tetragonal V<sub>2</sub>Fe<sub>2</sub>Co<sub>2</sub>GaAl [P-4m2] was studied in r²SCAN, where its maximum spin moment within an atomic sphere equals 1.66 μB and its stabilization energy of the best altermagnetic state over the best competing magnetic state equals -0.3 meV per magnetic atom.
Within r²SCAN, tetragonal Ca<sub>2</sub>FeAlAsO<sub>3</sub> [P4/nmm] is found to have a maximum spin moment within an atomic sphere of 2.76 μB.
orthorhombic Co<sub>6</sub>CuGa<sub>5</sub> [Immm] was studied in r²SCAN, where its maximum spin moment within an atomic sphere equals 1.11 μB and its stabilization energy of the best altermagnetic state over the best competing magnetic state equals -49 meV per magnetic atom.
Within r2SCAN+U, rhombohedral PdCrO<sub>2</sub> [R-3m] is found to have a maximum spin moment within an atomic sphere of 2.39 μB. When it is measured, the ordered moment is 2.2 μB (delafossite, single crystal, for Cr, 2 K, single-crystal neutron diffraction).
monoclinic Fe<sub>2</sub>Rh<sub>3</sub>Ir<sub>4</sub> [C2/m] was studied in r²SCAN, where its maximum spin moment within an atomic sphere equals 3.29 μB.
BaGd2Si3O10 [P21/m] was studied in r²SCAN, where its maximum spin moment within an atomic sphere equals 6.84 μB and its stabilization energy of the best altermagnetic state over the best competing magnetic state equals -1.1 meV per magnetic atom.
C10H8N2O8Se2V2 [P-1] was studied in r2SCAN+rVV10, where its maximum spin moment within an atomic sphere equals 0.66 μB.
triclinic Ta<sub>3</sub>CoN [P-1] was studied in r²SCAN, where its maximum spin moment within an atomic sphere equals 0.58 μB.